Calculated properties

Crystal	Space group	Method	Remark	Magnetization M [Bohr magnetons per atom]	observed
ThVN2 (thorium vanadium nitride)	Pnma, #62	DFT (r2SCAN)	-	0.00	-
SnSiO4	Cmcm	DFT-PBEsol	-	0.00	-
BaRuO3 (barium ruthenium oxide)	P63/mmc, #194	DFT (r2SCAN)	-	0.07	BaRuO3 (3C cubic perovskite, Pm-3m): saturation moment per atom = 0.16 μB
SrCa2Ni3Ir3	C2	DFT (r2SCAN)	the magnetic order is undecided	0.07	-
Ca2ZrO4 (calcium zirconium oxide)	Pmc21, #26	DFT (r2SCAN)	-	0.00	-
CdZnZr2N4 (cadmium zinc zirconium nitride)	P3m1, #156	hybrid DFT (HSE06)	-	0.00	-
NaAcS2 (sodium actinium sulfide)	R-3m, #166	r2SCAN+rVV10	-	0.00	-
RbHf7N8 (rubidium hafnium nitride)	R-3m, #166	DFT (r2SCAN)	-	0.00	-
ZrS (zirconium sulfide)	C2/m, #12	DFT (r2SCAN)	-	0.00	-
ScHf5Pd16Si7 (scandium hafnium palladium silicide)	P4/mmm, #123	DFT (r2SCAN)	-	0.00	-
In29Ir3O48 (indium iridium oxide)	R-3, #148	hybrid DFT (HSE06)	-	0.00	-
Ba2ZrWO6 (barium zirconium tungsten oxide)	Fm-3m, #225	DFT (r2SCAN)	-	0.00	-
K2Os2O9 (potassium osmium oxide)	C2/c, #15	DFT (r2SCAN)	-	0.00	-
AgAuSc2O4 (silver gold scandium oxide)	R-3m, #166	DFT (r2SCAN)	-	0.00	-
MgPd intermetallic	Pnma, #62	DFT (LDA)	-	0.00	-
Cs2 Cu1 Sb1 Se4	I-4, #82	hybrid DFT (HSE06)	-	0.00	-
Bi1 Ca6 Ga17 La6 O6 S36	P1, #1	hybrid DFT (HSE06)	-	0.00	-
Pd1 S1 Se1	P21/c, #14	r2SCAN+rVV10	-	0.00	-
fluorite-type AuIn2	-	MS2	-	0.00	-
Y4Si3	I-43d	DFT (r2SCAN)	-	0.00	-
As2 K1 P1 Si3	Pbam, #55	DFT (r2SCAN)	-	0.00	-
Ag6Mn5AuF36	P-1	r2SCANh	the magnetic order is undecided	0.21	-
NbVO5 (niobium vanadium oxide)	Pmn21, #31	r2SCAN+rVV10	-	0.00	-
NbPt3	Pmmn	r2SCAN+rVV10	-	0.00	-
Al19O24	R-3	r2SCAN+rVV10	-	0.00	-
ZnInI3 (zinc indium iodide)	P42/nmc, #137	r2SCAN+rVV10	-	0.00	-
LaAlN2 (lanthanum aluminum nitride)	I-42d, #122	hybrid DFT (HSE06)	-	0.00	-
B2 C3 N6	R-3c, #167	hybrid DFT (HSE06)	-	0.00	-
N33 Sc7 Ta1 Ti22 W3	Cm, #8	DFT (r2SCAN)	-	0.00	-
B1 Ge2 Mn6	Fm-3m, #225	DFT (r2SCAN)	-	0.00	-
B1 RbI	-	r2SCAN+rVV10	-	0.00	-
LiZr2O3 (lithium zirconium oxide)	P63/mcm, #193	DFT (r2SCAN)	-	0.00	-